DFT (r2SCAN) run on Y₄Rh₃ (R3̄m, #166), spin-orbit: if heavy finished: phonon-limited resistivity at 300 K along the most conductive direction (r2SCAN, with any spin-orbit correction) = 22.55 μΩ-cm, ratio of worst-direction to best-direction resistivity in r2SCAN, after any SOC correction = 1.00, phonon-limited resistivity at 77 K from the Ziman formula (r2SCAN, including any spin-orbit correction) = 4.43 μΩ-cm, d ln ρe-ph/dT at T = 300 K (r2SCAN, SOC-corrected where applicable) = 0.348 % per K, electron Drude lifetime τD at T = 300 K from r2SCAN, with spin–orbit correction if any = 15.8 fs, plasma frequency (r2SCAN, with any SOC correction) = 3.71 eV
DFT (r2SCAN) run on ZrWRe₂N₆ (Ama2, #40) finished: mean free path above which phonons carry half of the heat at 300 K (Boltzmann transport, r²SCAN) = 137.0 nm, four-phonon scattering rate of heat-carrying phonons normalized to their total rate at 300 K (Boltzmann equation, r2SCAN functional) = 1.9 %
DFT (r2SCAN) run on TiFe₄Co₄ZnGa₂ (I4̄m2, #119) finished: ΔHf = -0.15 eV atom⁻¹
r2SCAN+U+rVV10 run on Cu2AlO3 (Pmmn) finished: highest magnetic moment on any atom = 0.44 μB, net magnetization = 0.00 T, FM stabilisation energy against the most favourable competing order = -8 meV per magnetic atom
r2SCAN+rVV10 run on Nb₂MoPb₅Te₂ (P4/mmm, #123) finished: ΔHf = -0.12 eV atom⁻¹
DFT (r2SCAN) run on Sr₆AuAl₇O₁₆ (I4̄2d, #122) finished: ΔHf = -3.16 eV atom⁻¹
r2SCAN+U run on V₂O₅ (P4/n, #85) finished: ρ_calc = 3.41 g/cc, energy above the convex hull of competing phases = -61 meV atom⁻¹ [experiment: V2O5 (rhombic, Pmmn): density 3.357 g/cm³ (291 K)]
DFT (r2SCAN) run on CsK₈Br (P3m1, #156) (remark: relaxed again to a volume 8% larger than its try's) finished: electron-phonon resistivity at 300 K = 7.2 μΩ-cm
Boltzmann equation in PET-MAD, on a structure that the potential relaxed and DFT didn't run on MgNiPd₂O₆ (Cmmm, #65), temperature: 300 finished: isotropic average of the lattice thermal conductivity κl at 300 K from MLP-based BTE calculations = 18.11 W/mK, MLIP-BTE lattice thermal conductivity κL in the best-conducting direction at 300 K = 25.00 W/mK, lattice thermal conductivity along the least conductive direction at 300 K (BTE, machine-learned potential) = 13.62 W/mK, ratio of largest to smallest principal lattice thermal conductivity at 300 K from the phonon Boltzmann equation with a machine-learnt potential = 1.84, isotropic average of κl at 300 K in the absence of isotopic disorder (MLFF-based Boltzmann transport calculation) = 18.54 W/mK, mean relative phonon linewidth at 300 K (BTE, machine-learning potential) = 1.92 %
r2SCAN+rVV10 run on baddeleyite-type TiO₂ (P2₁/c, #14) finished: ΔHf = -3.35 eV atom⁻¹ [experiment: TiO2 (phase not stated): formation enthalpy -218 kcal/mol (298 K)]
DFT (r2SCAN) run on BePtS2 (P-4m2), temperature: 300 finished: lattice thermal conductivity along [001] at 300 K obtained by solving the BTE with r2SCAN force constants = 17.09 W/mK
an optimally tuned hybrid (PBE-based) run on Be2GeSiN4 (I-4) finished: optimally tuned αSR = 27.0 %, spread of the WF selected for tuning = 1.28 Å²
AMSET without the carriers' screening of phonons (r2SCAN's bands fitted to HSE06's, with spin-orbit coupling) run on Cu₃TaTe₄ (Fmm2, #42) finished: μn at 600 K from AMSET = 39 cm² V⁻¹ s⁻¹, peak n-type thermoelectric power factor S²σ at 600 K from AMSET = 26.5 μW/(cm K²), n-type Seebeck coefficient S (10¹⁹ cm⁻³, 600 K, AMSET) = -477 uV/K, zT_max (n-type, 600 K, assumed κ_lat) = 1.06, AMSET electron mobility along the second-best axis at 600 K = 33 cm² V⁻¹ s⁻¹, electron POP scattering rate at 600 K (undoped crystal) = 29.8 per ps
DFT (r2SCAN) run on Au₃InO₆ (R3̄m, #166) finished: ΔHf = -0.55 eV atom⁻¹
hybrid DFT (HSE06) run on Te₉S (P3₁21, #152) finished: calculated direct gap Eg^dir = 1.12 eV
DFT (r2SCAN) run on Lu₃O₄F (C2/m, #12), (001) face finished: surface energy σ = 0.37 J/m^2
hybrid DFT (HSE06) run on InAl₄N₅ (Cc, #9) finished: calculated direct gap Eg^dir = 4.13 eV, calculated Eg^SOC = 4.13 eV, ρ_calc = 4.32 g/cc, energy above the convex hull of competing phases = 46 meV atom⁻¹ [experiment: Al0.8In0.2N (alloy, P63mc): band gap 4.44 eV (film, in the basal plane, 300 K, spectroscopic ellipsometry)]
DFT-PBEsol run on cubic ZrN finished: minimum eigenvalue of the electron-phonon resistivity tensor ρe-ph at 300 K = 10.88 μΩ-cm, ratio of the resistivity along the least conductive direction to that along the most conductive = 1.00, electron-phonon resistivity at 77 K in the Ziman approximation = 0.91 μΩ-cm, temperature coefficient of resistivity (TCR) due to electron-phonon scattering at 300 K = 0.436 % per K, Drude scattering time τ at 300 K = 5.7 fs, PBEsol plasma energy = 8.91 eV [experiment: ZrN (Fm-3m): plasma energy 8.08 eV (film, Drude-Lorentz fit to a published dielectric function)]
DFT (r2SCAN) run on Zn₂Pt₂GeO₈ (C2/m, #12), temperature: 300 finished: κL along the highest-κ direction at 300 K (r2SCAN, BTE) = 33.26 W/mK, Tr(κL)/3 of the isotopically pure material at 300 K (BTE, r2SCAN functional) = 25.03 W/mK, four-phonon scattering rate of heat-carrying phonons normalized to their total rate at 300 K (Boltzmann equation, r2SCAN functional) = 7.3 %, mean free path above which phonons carry half of the heat at 300 K (Boltzmann transport, r²SCAN) = 178.8 nm, aa component of the lattice thermal conductivity tensor at 300 K (BTE with r2SCAN force constants) = 33.25 W/mK, κ_lat,b (300 K, BTE, r2SCAN) = 32.78 W/mK
Boltzmann equation in r2SCAN run on TiTaIrPtGe₂ (Pmc2₁, #26) (remark: without scattering by electrons; metallic, and in good metals electrons carry most of the heat; the lattice part leaves out scattering by electrons, so may be too high) finished: ratio of maximum to minimum directional lattice thermal conductivity at 300 K from the Boltzmann transport equation with the r2SCAN functional = 1.09, worst-direction phonon thermal conductivity kph at 300 K (Boltzmann transport, r2SCAN) = 4.91 W/mK, average κL (r2SCAN, 300 K) = 5.1 W/mK
hybrid DFT (HSE06) run on ScGaO₃ (P6₃cm, #185) finished: calculated direct gap Eg^dir = 5.07 eV, ρ_calc = 4.98 g/cc, energy above the convex hull of competing phases = 3 meV atom⁻¹
r2SCAN+U run on La₁₂Cu₆O₂₅ (C2, #5) finished: ΔHf = -2.85 eV atom⁻¹
DD-r2SCANH with spin-orbit coupling run on ZnBe4Se5 (I-4m2) finished: lowest direct band-to-band transition energy minus band gap in DD-r2SCANH = 0.08 eV
DFT (r2SCAN) run on Fe₈NiPd₃ (P4/mmm, #123), (100) face finished: surface energy σ = 2.09 J/m^2